First-principles data

When CsYZnSe3 in Cmcm is calculated with r²SCAN, the calculated E_g (direct) is 2.65 eV. When it is measured, the band gap is 2.29 eV (orthorhombic, single crystal, (001) face). When MAX-phase V2GeC is calculated with OFR2, the formation energy from the elements is -0.55 eV atom⁻¹. When ZrB12 in Fm-3m is calculated with PBE+D3, the formation energy from the elements is -0.24 eV atom⁻¹. We ran rVV10 on cubic perovskite KNbO3 and found that its bulk modulus is 177 GPa. In experiments on KNbO3 (Amm2), the bulk modulus is 142 GPa (high-pressure X-ray diffraction). When Fe3C-type Pd3Si is calculated with vdW-DF-cx, the cell volume per atom is 14.3 Å3/atom. We ran GGA-PBE on chalcopyrite AgGaSe2 and found that its formation energy from the elements is -0.45 eV atom⁻¹. Experiment gives AgGaSe2 (I-42d) a formation enthalpy of -239.4 kJ/mol, or -0.6203 eV/atom (298 K, EMF). We ran revPBE on monoclinic Bi2O3 and found that its sound velocity, longitudinal is 2.57 km/s, its transverse sound velocity is 1.60 km/s and its Debye temperature θ_D is 193 K. When it is measured, the Debye temperature is 316 K (α). When CsCl-type TlCl is calculated with r2SCANh, the lattice parameter a is 3.839 Å. In experiments on TlCl (Pm-3m), a = 3.837 Å (CsCl type). When SrGa2O4 in P21/c (on the r2SCAN+D4 structure) is calculated with r²SCAN (remark: of the electrons alone, at long wavelengths), the index of refraction (n) is 1.78 and the double refraction is 0.0391. We ran HSE06 with spin-orbit coupling on Ba2V2Te2O11 in P2_1/m (structure relaxed at the r²SCAN level) and found that its calculated band gap is 4.57 eV. When CuAl2O4 in Fd-3m is calculated with GGA-PBE, the lattice parameter a is 8.166 Å. Measurements on it find a = 8.078 Å (spinel). When Tl4Nb2S11 in P-1 is calculated with GGA-PBEsol, the cell volume per atom is 24.9 Å3/atom. When Tl4Nb2S11 (P-1) is measured, the volume is 25.44 Å³/atom (diffraction). When CeIn3 in Pm-3m is calculated with PBE0, the cell volume per atom is 26.3 Å3/atom. In the lab, it shows a volume of 25.80 Å³/atom (diffraction). When NaCaB5O6(OH)6·5H2O in P-1 is calculated with DFT-LDA, the bulk modulus is 58 GPa. When Ba2YGaTe5 in Cmc21 is calculated with r2SCAN+rVV10, the formation energy from the elements is -1.55 eV atom⁻¹. When TlBiTe2 in R-3m is calculated with AM05, the lattice parameter a is 4.517 Å and the c lattice constant is 23.363 Å. In the lab, TlBiTe2 (R-3m) shows a = 4.526, c = 23.12 Å (X-ray diffraction).